Simulation summary

[GGA-PBE] PbSi2CGe2 (P3m1), on the lattice of SnSi2CGe2: average DOS within approximately ±0.2 eV of the Fermi level = 0.272 states/eV per atom
[GGA-PBEsol] NiPtFeMn (P4mm, #99), -2.4% biaxial strain in the (110) plane, other dimensions held: magnetic moment per atom = 1.8 Bohr magnetons per atom
[r²SCAN+rVV10] GaBN2 (Pmm2, #25): volume per atom = 11 Å3/atom
[PET-OMat-S (machine-learned potential)] 2H-SiGe, +3% biaxial strain in the (0001) plane, other dimensions held: lowest optical phonon frequency at Γ (imaginary shown as negative) = 74.89 1/cm
[GGA-PBE] MoTiCN (P3m1, #156), -0.5% uniaxial strain along [1-100]: lattice parameter along the a axis = 2.925 Å, c-axis length = 11.06 Å, ρ = 6.862 g/cm³, mean nearest-neighbour (NN) spacing = 2.157 Å, minimum first-shell distance around Ti = 2.122 Å, longest Ti bond length in the first coordination shell = 2.231 Å
[SevenNet-0 (machine-learned potential)] MoN (P63/mmc): volume per atom = 10 Å3/atom [experiment: MoN (P63mc): volume = 10.01 Å³/atom (diffraction)]
[GGA-PBEsol] HgNaAs3O6 (R3, #146) (remark: doubtful): hole eff. mass (directional harmonic avg.) = 1.038 m₀
[PBE+U] GaMn6O8 (R-3m, #166): volume per atom = 15 Å3/atom
[B3LYP] CuGaSSe (Cc), +2.4% biaxial strain in the (100) plane: calculated lowest direct band-gap energy E_dir = 1.570 eV [experiment: unstrained CuGaSSe (I-42d): band gap = 2.08 eV (experimental value quoted from Samanta)]
[rVV10] Zr2Hf3S3Se7 (P3m1, #156): enthalpy of formation = -1.4 eV/atom
[r²SCAN] Sn2WZrSe4S4 (C2/m, #12), +0.75% biaxial strain in the (100) plane: elastic strain energy = 0.514 meV/atom, mean in-plane stress σ_∥ (positive = tensile) = 0.542 GPa
[DFT-LDA] BiPtY (F-43m, #216): polycrystalline longitudinal elastic wave velocity v_l = 3.883 km/s, aggregate shear-wave velocity V_S = 2.059 km/s, θ_D^el = 237.2 K [experiment: Debye temperature = 222 K (single crystal, calorimetric, relaxation calorimetry)]
[GGA-PBEsol] GaInCd4O6 (P2/m, #10): enthalpy of formation = -1.1 eV/atom
[PBE+D3(BJ)] In4S3Te3 (Cm, #8), -1% biaxial strain in the (100) plane: elastic strain energy = 1.760 meV/atom, mean in-plane stress σ_∥ (positive = tensile) = -0.864 GPa
[SevenNet-0 (machine-learned potential)] InCuO (Cmme): lowest optical phonon frequency at Γ (imaginary shown as negative) = -34.53 1/cm
[GGA-PBEsol] Mg2SSe (P-4m2, #115), +1% biaxial strain in the (001) plane: lowest optical phonon frequency at Γ (imaginary shown as negative) = 99.73 1/cm, mean electronic dielectric constant ε_∞ = 4.467, direction-averaged n(0) = 2.114, birefringence Δn (n_e − n_o) = -0.002
[MACE-MPA-0 (machine-learned potential)] ScIn2GaO6 (R3), +3% biaxial strain in the (0001) plane, other dimensions held: elastic strain energy = 26.49 meV/atom, mean in-plane stress σ_∥ (positive = tensile) = 11.06 GPa
[DFT-LDA] InS, two-dimensional structure: electron affinity = 4.7 eV
[HSE06@PBE] Hg3AsSe4I (P63mc, #186), +3.38% shear strain between [1-100] and [11-20]: calculated lowest direct band-gap energy E_dir = 1.931 eV
[rVV10] SnVAs2Cl2 (P2/m, #10): average DOS within approximately ±0.2 eV of the Fermi level = 0.559 states/eV per atom, electron spin polarization in an energy window around E_F = 40.53 %, maximum local spin moment = 0.829 Bohr magnetons
[MACE-MPA-0 (machine-learned potential)] TiAlPbLaO6 (P42/mmc, #131): volume per atom = 12 Å3/atom
[PBE+U] HgEuSe2 (Pmc21, #26): lattice parameter along the a axis = 4.230 Å, cell parameter along the b axis = 14.72 Å, c-axis length = 7.481 Å
[GGA-PBE] IrCo2 (P3m1), at 1.5 GPa: volume per atom = 12 Å3/atom
[GGA-PBE] Zn2SSe (P3m1, #156), +2% uniaxial strain along [11-20], other dimensions held: calculated lowest direct band-gap energy E_dir = 1.290 eV
[PBEsol+D3] B2NP (P-4m2, #115) (remark: doubtful: the gap is so narrow that the bands may be inverted): average electron effective mass = 0.21 m₀
[SevenNet-0 (machine-learned potential)] Sn3ZrS7Te (R3m, #160): polycrystalline shear modulus in the Voigt-Reuss-Hill approximation = 13.77 GPa, E_VRH = 35.70 GPa, C11 = 50.61 GPa, C12 = 19.75 GPa, C13 = 17.25 GPa, C33 = 52.99 GPa
[GGA-PBE] SnPb3O (Pm-3m, #221): enthalpy of formation = -0.3 eV/atom
[MACE-MPA-0+D3(BJ) (machine-learned potential)] Zr3HfO8 (P1, #1): lowest optical phonon frequency at Γ (imaginary shown as negative) = 93.34 1/cm
[GGA-PBEsol] ZrHf3 (Pmm2, #25), at 1 GPa: longest Hf bond length in the first coordination shell = 3.167 Å, volume change = -0.885 %
[GGA-PBE] Al2YScO6 (P-3m1, #164), -3% biaxial strain in the (0001) plane: hole eff. mass (directional harmonic avg.) = 1.224 m₀, elastic strain energy = 18.12 meV/atom, mean in-plane stress σ_∥ (positive = tensile) = -8.880 GPa
[GGA-PBE] tetragonal HfO2: calculated band gap = 4.8 eV [experiment: HfO2 (phase not stated): band gap = 5.8 eV (approximate)]
[PBE0@PBE] Ga4TeSe2S (P3m1, #156), -0.5% uniaxial strain along [11-20]: calculated lowest direct band-gap energy E_dir = 1.670 eV